PBEsol+DMFT gives S substituting for N (site 3 of 7) in V2W6CN7 [P3m1] (4.76% S) a largest lasting moment of a d shell in the paramagnet of 0.180 μB and a largest instantaneous moment of a d shell of 1.726 μB.
r2SCAN gives neutral antisite iridium on the zinc sublattice (Ir_Zn) (site 2 of 2) in TaIrZn2 [I-4m2, No. 119] (32-atom cell, μ_i = μ_i(pure element)) a formation energy of -0.42 eV.
r²SCAN+D3(BJ) predicts that VPdTe4 [Cm, No. 8] has a density of states within about 0.2 eV of the Fermi level of 0.409 states/eV per atom, a spin polarisation near the Fermi level of 8.89 % and a largest spin moment on one atom of 1.461 μB.
r2SCAN gives InSn [P-6m2] a density of states within about 0.2 eV of the Fermi level of 0.471 states/eV per atom and a mean Fermi velocity of 13.08 10⁵ m/s.
r2SCAN predicts that a neutral titanium vacancy defect (Vac_Ti) in TiAgAl3 [R3m, No. 160] (35-atom host supercell) has a density of states within about 0.4 eV of the Fermi level of 0.486 states/eV per atom.
HSE03 predicts that a (110)-oriented surface of Co3Ga2 [P4/mmm, No. 123] (5.9 Å thick) has a calculated band gap of 0.00 eV.
HSE06 predicts that MgCd2SeTe2 [Imm2, No. 44] has a calculated widest gap near the Fermi level of 1.808 eV and a calculated gap between filled and empty levels of 1.808 eV.
mBEEF predicts that WAs2 [C2/m] has a density of states within about 0.4 eV of the Fermi level of 0.385 states/eV per atom.
Experimentally, GeTe2 (phase not stated) has an optical gap of 0.82 eV (film, annealed at 100 °C, partly crystallised, Tauc plot). HSEsol+SOC gives a (110)-oriented surface of GeTe2 (germanium ditelluride) [I-42d, No. 122] (8.2 Å thick) a calculated band gap of 0.44 eV.
MS-PBEl predicts that an atomically thin sheet of TiF (titanium monofluoride) [R-3m, No. 166] (4-layer stack) has a calculated band gap of 0.00 eV.
r²SCAN+SOC gives neutral antisite tellurium on the selenium sublattice (Te_Se) in ordered ZnSe0.4Te0.6 [Imm2, No. 44] (30-atom cell, μ_i = μ_i(pure element)) (remark: doubtful: it includes the strain energy of another functional's geometry) a formation energy of 0.56 eV.
rVV10 gives a sheet of MgSnAt4 [C2/m] (1 layer) an ionization potential of 5.44 eV.
r2SCAN gives a (001)-oriented surface of TiVGe [Pnma, No. 62] (4.0 Å thick) a work function of 4.34 eV.
HISS gives MgHg3Zn2S6 [Cm] a calculated widest gap near the Fermi level of 2.187 eV and a calculated gap between filled and empty levels of 2.187 eV.
LDA predicts that a (110)-oriented surface of TiFeCoSn [F-43m, No. 216] (8.5 Å thick) has a net magnetic moment of 0.25 μB per atom.
PBEsol gives TlSeO2F [P2_1/m, No. 11] a volume of 19.3 Å³ per atom.
BLYP gives bismuth at the antimony position (Bi_Sb) in Ga4GeSb2Se [I-42m, No. 121] (1/10 substitution) (remark: doubtful: it includes the strain energy of another functional's geometry) a substitution energy of 0.42 eV.
HSE06 gives tantalum at the titanium position (Ta_Ti) (12-fold site) in Ti5Co2 [P-1, No. 2] (1/20 substitution) a substitution energy of 0.50 eV.
HISS predicts that a neutral Zr vacancy (8-fold site) in Zr5Sn3C [P63/mcm] (36-atom cell) (remark: doubtful: the average over energy may be far from the value at the Fermi level itself, and can even change the other way) has a density of states within about 0.4 eV of the Fermi level of 0.412 states/eV per atom.
r2SCAN gives MnFeCu2Te4 [P-42m, No. 111] (remark: not the ground state; doubtful: the cell and its end members may not have kept one structure) an energy of mixing from MnCu3Te4 and MnFe3Te4 in the P-43m structure of -41.50 meV/atom.
SOGGA gives NiAu5In4 [P-1, No. 2] a density of states within about 0.4 eV of the Fermi level of 0.407 states/eV per atom.
r2SCAN gives a (001)-oriented surface of Pd6Al5 [Immm, No. 71] (12.9 Å thick) a work function of 4.82 eV.
HISS+SOC predicts that the (11-20) surface of InGa3P3Sb [P3m1] (6.0 Å film) has a calculated smallest direct gap of 1.462 eV.
PBEsol gives a neutral Ti vacancy (site 3 of 4) in HfTi5C3 [C2/m] (36-atom cell, from the pure elements) a formation energy of 5.20 eV.
vdW-DF-cx predicts that a (10-10)-oriented surface of Mg2Ag3In [P-3m1, No. 164] (8.1 Å thick) has a calculated band gap of 0.00 eV.
HSE06 predicts that indium at the tin position (In_Sn) in ordered Sn0.125Ge0.625Si0.25 [Pmm2, No. 25] (1/4 substitution) has a substitution energy of 0.67 eV.
v2-sregTM predicts that Zr substituting for Hf (site 5 of 5) in Hf5Ti2C3N4 [R3m] (6.67% Zr) has a density of states within about 0.4 eV of the Fermi level of 0.256 states/eV per atom.
PBEsol predicts that the (11-20) surface of Ca3STe2 [P-3m1] (8.6 Å film) has an ionization potential of 4.47 eV.
HISS+SOC predicts that Mo3WSe4S4 [Cm, No. 8] (remark: doubtful: it includes the strain energy of another functional's geometry) has an energy of mixing from Mo3WS8 and Mo3WSe8 in the Imm2 structure of -0.863 meV/atom.
Measurements on bulk GeO2 (rutile, P42/mnm) find a band gap of 4.6 eV (single crystal, spectroscopic ellipsometry). r²SCAN+D3(BJ) predicts that a (001)-oriented surface of alpha-cristobalite germanium dioxide [P4_12_12, No. 92] (7.2 Å thick) has a calculated smallest direct gap of 2.791 eV.
r²SCAN+SOC predicts that neutral antisite scandium on the niobium sublattice (Sc_Nb) in Sc2NbZn [P4/mmm, No. 123] (32-atom cell, μ_i = μ_i(pure element)) (remark: doubtful: it includes the strain energy of another functional's geometry) has a formation energy of -0.25 eV.
r²SCAN+SOC gives Sc3Au2Al3Zn [Cm, No. 8] a volume of 18.0 Å³ per atom.